Simulation summary

marcasite-type RuAs2 (Pnnm)
functional: DFT-PBE
elastic Debye temperature: 462.5 K

Cs2Sn2Cl3Br3 (P-4m2), +3.6% uniaxial strain along [100]
functional: DFT-PBE
calculated band gap: 0.77 eV
expt.: unstrained CsSnCl1.5Br1.5 (alloy, Pm-3m): band gap = 2.26 eV (diffuse reflectance)

Ga3P2Sb (#156), using the In3P2Sb cell parameters
functional: DFT-PBEsol
shear modulus (Hill average): 27.07 GPa
Young's modulus (Hill average): 55.44 GPa
elastic constant C11: 56.06 GPa
elastic constant C12: 4.67 GPa
elastic constant C13: -1.39 GPa
elastic constant C33: 58.83 GPa

PtCu2Al6 (P-3m1)
functional: PET-OMat-S (machine-learned potential)
bulk modulus: 102 GPa

VFeIrGe (F-43m)
functional: optB86b-vdW
remark: not the ground state
net moment: 0.48 μB per atom

WMoS2Se2, sheet, +2.25% biaxial strain in its plane
functional: HSE06@PBE
ionization potential: 5.69 eV

NbTiCSi (#160), under an applied pressure of 6 GPa
functional: LAK
density of states within about 0.2 eV of the Fermi level: 0.529 states/eV per atom
mean Fermi velocity: 4.696 10⁵ m/s

Mo3W4 (#12)
functional: DFT-PBEsol
lattice constant a: 9.446 Å
lattice constant b: 4.444 Å
lattice constant c: 5.219 Å
density: 15.59 g/cm³
mean distance to the nearest neighbour: 2.722 Å
β of the conventional cell: 95.69 °

InLaTe3 (#156)
functional: MACE-MPA-0+D3(BJ) (machine-learned potential)
volume: 36.9 Å³ per atom

GaTlMg10 (#5), under biaxial strain of -3% in the (001) plane
functional: SevenNet-l3i5 (machine-learned potential)
volume: 22.1 Å³ per atom

ordered Sn0.25Si0.25Ge0.5O2 (#10), +1.12% shear, axes [001] and [010]
functional: r2SCAN+D3(BJ)
remark: doubtful: the differences between the cells may be largely numerical noise or rounding
hole mass (harmonic mean over directions): 1.480 m_e

Gd2RuSn2 (C2/m)
functional: PBE+U
lattice constant a: 11.34 Å
lattice constant b: 4.575 Å
lattice constant c: 11.01 Å
β of the conventional cell: 118.3 °